r²SCAN run on Lu₃Pt₄ [R-3] finished: average volume per atom = 19.3 A^3/atom
PBE run on B1 YSb finished: average volume per atom = 29.9 A^3/atom [measured: volume 29.28 Å³/atom (diffraction)]
r²SCAN run on La₉Ni₂Sb₈ [P31m] finished: average volume per atom = 32.9 A^3/atom
r²SCAN+U+rVV10 run on Fe₂CrBr₆ [Pnnm] finished: average volume per atom = 25.0 A^3/atom
r²SCAN run on GdRu₂P₂ [I4/mmm] finished: average volume per atom = 15.8 A^3/atom
PBE run on NdNbN2 [Fd-3m] finished: average volume per atom = 13.3 A^3/atom
PBE run on Zr₂WB₃ [Cmcm] finished: average volume per atom = 12.3 A^3/atom
r²SCAN run on Au3Cd [Pm-3m] finished: average volume per atom = 18.0 A^3/atom [measured: Au3Cd (P4/mmm): volume 17.46 Å³/atom (diffraction)]